Task: estimate the rVV10 result for NbMoTe4 (niobium molybdenum telluride) (space group P-6m2).
Answer: unit-cell parameter a 3.691 Å and unit-cell parameter c 13.80 Å

Q: What does rev-vdW-DF2 give for Bi at the Te position (next to 3 W) in ordered W0.5Mo0.5SeTe (space group P3m1) (site fraction 1/8)?
A: The unit-cell parameter a is 3.415 Å, the unit-cell parameter c is 13.60 Å, the ⟨d⟩ from the doped site to its 3 NNs is 2.884 Å and the lattice volume change on a per-atom basis is -0.064 %.

Task: estimate the DFT-PBEsol result for In2GaAl3N6 (indium gallium aluminum nitride) (space group Cm).
Answer: unit-cell parameter a 12.03 Å, lattice constant b 3.245 Å and unit-cell parameter c 7.714 Å

Q: What does DFT-PBEsol give for NiPd3Ge2Si2 (space group Pm)?
A: The unit-cell parameter a is 5.536 Å, the lattice constant b is 3.477 Å, the unit-cell parameter c is 6.048 Å, the ρ_calc is 8.264 g/cm3, the mean distance to the closest neighbouring atom is 2.401 Å and the average distance between Ni and its 6 nearest neighbours is 2.419 Å.

Task: estimate the DFT-PBEsol result for rock-salt SnTe.
Answer: unit-cell parameter a 6.290 Å
In the lab, it shows a = 6.328 Å.

Q: What does DFT-PBEsol give for ordered InAs0.75Sb0.25 (space group R3m)?
A: The unit-cell parameter a is 4.383 Å and the unit-cell parameter c is 42.99 Å.

Task: estimate the DFT-r2SCAN result for N substituting for S (site 1 of 4) in HgMg4ZnS4Se2 (space group Cm) (1 in 8).
Answer: unit-cell parameter a 21.33 Å, lattice constant b 3.891 Å, unit-cell parameter c 6.549 Å, ⟨d⟩ from the doped site to its 4 NNs 2.008 Å and lattice volume change on a per-atom basis -4.756 %

Task: estimate the DFT-PBEsol result for double perovskite TaYBa2O6 (space group Fm-3m).
Answer: unit-cell parameter a 8.421 Å, ρ_calc 7.125 g/cm3, mean distance to the closest neighbouring atom 2.212 Å and shortest interatomic distance 1.992 Å
When TaYBa2O6 (Fm-3m) is measured, a = 8.42 Å (laboratory powder X-ray diffraction).

Q: What does DFT (LDA) give for a sheet of ZrPtSe4?
A: The unit-cell parameter a is 3.687 Å, the lattice constant b is 5.953 Å, the mean distance to the closest neighbouring atom is 2.546 Å, the vertical distance between the top and bottom atoms is 3.229 Å and the average distance between Pt and its 6 nearest neighbours is 2.522 Å.

Task: estimate the DFT-PBE result for NaAg4Br5 (space group C2/m).
Answer: unit-cell parameter a 13.73 Å, lattice constant b 4.177 Å, unit-cell parameter c 10.14 Å, ρ_calc 5.595 g/cm3, mean distance to the closest neighbouring atom 2.912 Å and interaxial angle β in the conventional cell 119.4 °

Task: estimate the PBE+D3(BJ) result for Cd at the Ga position (site 4 of 4) in ordered GaTe0.75Se0.25 (space group P3m1) (site fraction 1/16).
Answer: unit-cell parameter a 4.029 Å, unit-cell parameter c 16.30 Å, ⟨d⟩ from the doped site to its 4 NNs 2.710 Å and lattice volume change on a per-atom basis -0.172 %

Q: What does DFT (LDA) give for Ti3NbAl2C2 (titanium niobium aluminum carbide) (space group P3m1)?
A: The unit-cell parameter a is 3.024 Å and the unit-cell parameter c is 13.64 Å.